Si5Ge3Sn2 (R3m), +0.75% biaxial strain in the (0001) plane | r²SCAN+rVV10 | mean density of states in a window of roughly ±0.2 eV centred on E_F 0.037 states/eV per atom
Pd2CoNiO4 (P2/m, no. 10), uniaxial strain ∥ [001]: -3% | PET-OMat-S (machine-learned potential) | ΔE vs. the undeformed cell 9.936 meV per atom | tension-positive uniaxial stress -9.089 GPa
rock-salt niobium(III) nitride | GGA-PBEsol (remark: without LO-TO splitting) | ω_max(Γ) 410 cm⁻¹
Y2TaNbO8 (C222) | PBE0@PBE | theoretical band gap 4.7 eV
La2YLuO6 (Pm, no. 6) | HSE06@PBE | theoretical band gap 5.8 eV
NbTi3O8 (C2/m, no. 12), uniaxial strain ∥ [100]: +2.4% | GGA-PBE | length of lattice vector a 9.639 angstrom | lattice constant b 5.962 angstrom | c 4.640 angstrom | ρ_calc 4.540 g/cm³ | average distance from each atom to its closest neighbor 1.983 angstrom | smallest first-neighbour distance of niobium 2.001 angstrom
wurtzite MgTe (P63mc), +0.8% biaxial strain in the (11-20) plane | GW (G0W0@PBE) | theoretical smallest valence-to-conduction band gap at the same k-point 3.473 eV [lab value: unstrained MgTe (β, wurtzite, P63mc): band gap = 3.49 eV (direct)]
Cd2SSe (P3m1, no. 156), +2.25% (11-20) biaxial strain | HSE06@PBE | theoretical band gap 1.4 eV
PbHfO3 (R3m), +2% biaxial strain in the (0001) plane, other dimensions held | GGA-PBE | theoretical smallest valence-to-conduction band gap at the same k-point 3.054 eV [lab value: unstrained PbHfO3 (perovskite, Pbam): band gap = 3.4 eV (optical measurement)]
CsRbPtI6 (F-43m, no. 216) | r²SCAN | theoretical smallest valence-to-conduction band gap at the same k-point 0.573 eV
HfTiO4 (Pmmm) | GGA-PBE | atomic volume 12 Å3/atom
aluminium antimonide (Pmmn, no. 59), +1.6% (100) biaxial strain | GGA-PBE | mean density of states in a window of roughly ±0.2 eV centred on E_F 0.505 states/eV per atom | mean magnitude of the group velocity on the Fermi surface 7.402 10⁵ m/s | ΔE vs. the undeformed cell 2.646 meV per atom | average in-plane stress (σ_xx + σ_yy)/2 (tensile > 0) 0.999 GPa